Ruddlesden-Popper Ba2SnO4 (I4/mmm) by r2SCANh, of the electrons alone, at long wavelengths => linear birefringence 0.024, refractive index 1.956
strontium titanium oxide (Sr$_{4}$Ti$_{3}$O$_{10}$) (I4/mmm, No. 139) by r2SCANh, of the electrons alone, at long wavelengths => linear birefringence 0.028, refractive index 2.184
scandium vanadium oxide (ScV$_{2}$O$_{6}$) (Cm, No. 8) by HSE06, on the structure from r2SCAN+U, of the electrons alone, at long wavelengths => linear birefringence 0.112, refractive index 2.025
Mn3TeO6 (R-3) by HSE06, on the structure from r2SCAN+U, of the electrons alone, at long wavelengths => linear birefringence 0.011, refractive index 1.940
Sr$_{3}$FeSi$_{2}$O$_{8}$ (Pmc2$_{1}$, No. 26) by HSE06, on the structure from r2SCAN+U, of the electrons alone, at long wavelengths => linear birefringence 0.021, refractive index 1.723
copper zinc gallium sulfide (CuZn$_{2}$GaS$_{4}$) (I$\bar{4}$, No. 82) by r2SCAN, of the electrons alone, at long wavelengths => linear birefringence 0.030, refractive index 2.502
dirubidium tungstate (C2/m, No. 12) by r2SCAN, of the electrons alone, at long wavelengths => linear birefringence 0.012, refractive index 1.594
dysprosium orthogallate (Pnma, No. 62) by r2SCAN, of the electrons alone, at long wavelengths => linear birefringence 0.034, refractive index 2.051
double perovskite tricalcium tellurate by HSE06, of the electrons alone, at long wavelengths => linear birefringence 0.018, refractive index 1.809
Mg$_{4}$Se$_{3}$S (R3m, No. 160) by r2SCAN, of the electrons alone, at long wavelengths => linear birefringence 0.004, refractive index 2.034
ilmenite sodium metaantimonate (R$\bar{3}$, No. 148) by r2SCANh, of the electrons alone, at long wavelengths => linear birefringence 0.190, refractive index 1.729; vs observed: size of the birefringence = 0.21 (at 589 nm, optically negative, rotary compensator), refractive index = 1.75 (powder, commercial grade, about 95% pure)
scandium titanium oxide (Sc$_{2}$TiO$_{5}$) (Pnma, No. 62) by r2SCAN, of the electrons alone, at long wavelengths => linear birefringence 0.113, refractive index 2.431
spinel CdRh$_{2}$O$_{4}$ by r2SCANh, of the electrons alone, at long wavelengths => linear birefringence 0.000, refractive index 2.504
hexagonal YGaO$_{3}$ (P6$_{3}$cm, No. 185) by r2SCANh, of the electrons alone, at long wavelengths => linear birefringence 0.003, refractive index 1.932
Cu$_{2}$BeGeS$_{4}$ (I$\bar{4}$2m, No. 121) by r2SCANh, of the electrons alone, at long wavelengths => linear birefringence 0.146, refractive index 2.605
thallium tantalum oxide (Tl$_{3}$TaO$_{4}$) (P6$_{3}$, No. 173) by r2SCANh, of the electrons alone, at long wavelengths => linear birefringence 0.045, refractive index 1.923
InGa7As8 (F-43m) by r2SCAN, of the electrons alone, at long wavelengths => linear birefringence 0.000, refractive index 3.462
cadmium aluminum oxide (CdAl$_{4}$O$_{7}$) (C2/c, No. 15) by r2SCAN0, of the electrons alone, at long wavelengths => linear birefringence 0.034, refractive index 1.637
gadolinium zirconium oxide (Gd$_{2}$ZrO$_{5}$) (Cmcm, No. 63) by HSE06, on the structure from r2SCAN+U, of the electrons alone, at long wavelengths => linear birefringence 0.046, refractive index 1.882
MgCd2Te3 (Cc) by r2SCAN, of the electrons alone, at long wavelengths => linear birefringence 0.007, refractive index 2.538
iron tungsten oxide (Fe$_{2}$WO$_{6}$) (P4$_{2}$/mnm, No. 136) by HSE06, on the structure from r2SCAN+U, of the electrons alone, at long wavelengths => linear birefringence 0.110, refractive index 2.468
α-rubidium azide (I4/mcm, No. 140) by r2SCANh, of the electrons alone, at long wavelengths => linear birefringence 0.194, refractive index 1.556
Zn$_{2}$SiTe$_{4}$ (I$\bar{4}$2m, No. 121) by HSEsol, of the electrons alone, at long wavelengths => linear birefringence 0.020, refractive index 2.790
Ba9Ca3La4Fe8O30 (P1) by HSE06, on the structure from r2SCAN+U, of the electrons alone, at long wavelengths => linear birefringence 0.041, refractive index 2.032